PBE run on orthorhombic Ge3Ni2SiZr18 (Pmmm, No. 47) finished: cell length a = 5.436 Å, unit-cell parameter b = 5.454 Å, c lattice constant = 16.28 Å
LDA run on trigonal GaGe2InTe5 (P3m1, No. 156) finished: atomic volume = 26.1 Å3/atom
SCAN run on trigonal HfMoN2 (P-3m1, No. 164), +1.5% uniaxial strain along [1-100] finished: average DOS within approximately ±0.2 eV of the Fermi level = 0.322 states/eV per atom
PBE run on orthorhombic Ba2FeNbO6 (barium iron niobate) (Amm2, No. 38), spins ferromagnetic finished: atomic volume = 13.7 Å3/atom
PBEsol run on monoclinic ClNaO3 (P21/m, No. 11) finished: atomic volume = 13.9 Å3/atom; vs experiment: ClNaO3 (P21/c): volume = 14.67 Å³/atom (diffraction)
PBE run on tetragonal Cl4CsMnRb (I4mm, No. 107), spins alternating (101) planes finished: total magnetic moment per atom = 0.00 μB/atom
PBE run on GeSi4 (R-3m) finished: formation enthalpy = 0.01 eV per atom
PBE run on rhombohedral I2KLiO8 (R-3m, No. 166) finished: atomic volume = 17.3 Å3/atom
PBEsol run on Sn4AlInN2 (P-6m2) finished: average DOS within approximately ±0.2 eV of the Fermi level = 0.392 states/eV per atom
PW91 run on monoclinic NiP2 (C2/c) (remark: doubtful) finished: directionally averaged hole effective mass (harmonic mean) = 0.226 m_e
PBE+D3(BJ) run on hexagonal Se4VW (P-6m2, No. 187) finished: formation enthalpy = -0.62 eV per atom
LDA run on hexagonal SiO2 (silica) (P6222, No. 180), +1% biaxial strain in the (11-20) plane finished: strain energy = 1.714 meV per atom, average in-plane stress (tensile positive) = 2.096 GPa
PBEsol run on hexagonal AuI (gold(I) iodide) (P63mc, No. 186) finished: calculated E_gap = 0.00 eV
LDA run on trigonal Au2O4SnSr (P-3m1, No. 164), +3.6% biaxial strain in the (10-10) plane, other dimensions held (remark: doubtful) finished: strain energy = 31.79 meV per atom
PET-OMat-S (machine-learned potential) run on triclinic GeO8Si2Sn (P1, No. 1), +1.5% biaxial strain in the (001) plane finished: strain energy = 2.319 meV per atom, average in-plane stress (tensile positive) = 1.450 GPa
r²SCAN+rVV10 run on ZnPb3O4 (P4mm) finished: directionally averaged hole effective mass (harmonic mean) = 1.524 m_e